PbO-type iron(II) selenide by r2SCAN+rVV10 → V/N 21 Å³/atom; vs observed: volume = 19.65 Å³/atom (293 K, diffraction)
Cu2PF (P-1) by r2SCAN+rVV10 → V/N 13 Å³/atom
LaNiB (C2/m) by r²SCAN → V/N 16 Å³/atom
SrCoSb2S5 (P21/c) by r²SCAN → V/N 25 Å³/atom
PmP2O6Br (I4/mmm) by r2SCAN+rVV10 → V/N 23 Å³/atom
cubic intermetallic Co₄Ni₈Zn₃Ga (Pm-3m, cubic) by r²SCAN → V/N 11 Å³/atom
tetragonal gallium monofluoride (GaF) (P4/nmm, tetragonal), no spin by HSE → V/N 17 Å³/atom
monoclinic yttrium aluminum selenide YAl₃Se₆ (C2/c, monoclinic) by r2SCAN+rVV10 → V/N 25 Å³/atom
monoclinic tin molybdenum oxide Sn₂MoO₇ (P2₁/c, monoclinic) by r2SCAN+rVV10 → V/N 12 Å³/atom
rhombohedral intermetallic Sr₉Ni₂Pd₁₉ (R-3m, rhombohedral) by r²SCAN → V/N 20 Å³/atom
triclinic cobalt zinc boride CoZnB (P-1, triclinic) by r²SCAN → V/N 10 Å³/atom
orthorhombic PoTeSe (Cmc2₁, orthorhombic) by rev-vdW-DF2 → V/N 36 Å³/atom
orthorhombic manganese iron indium oxide MnFe₃In₂O₉ (Cmcm, orthorhombic) by r2SCAN+U+rVV10 → V/N 11 Å³/atom
rhombohedral iron rhodium oxide Fe₃RhO₆ (R3, rhombohedral) by r2SCAN+U → V/N 10 Å³/atom
Ta3Pt4C (P63/m) by r²SCAN → V/N 15 Å³/atom
cubic ruthenium vanadium silicide Ru₂VSi (Fm-3m, cubic) by r²SCAN → V/N 13 Å³/atom
CoB2O4 (P1) by r2SCAN+U → V/N 9 Å³/atom
hexagonal zinc titanium molybdenum nitride Zn₂TiMoN₄ (P6₃/mmc, hexagonal) by r²SCAN → V/N 11 Å³/atom
monoclinic tin vanadium oxide Sn₂VO₅ (P2₁/c, monoclinic) by r2SCAN+U+rVV10 → V/N 13 Å³/atom
Ga2AlB3 (P21/m) by r²SCAN → V/N 12 Å³/atom
orthorhombic copper hafnium ruthenium sulfide Cu₂HfRuS₅ (Pmn2₁, orthorhombic) by r2SCAN+rVV10 → V/N 17 Å³/atom
Fe3VSeS3 (Cc) by r2SCAN+D4 → V/N 15 Å³/atom
hexagonal CuBS₂ (P6₃/m, hexagonal) by r²SCAN → V/N 20 Å³/atom
orthorhombic intermetallic TiIn₂Sn (Pmma, orthorhombic) by r²SCAN → V/N 22 Å³/atom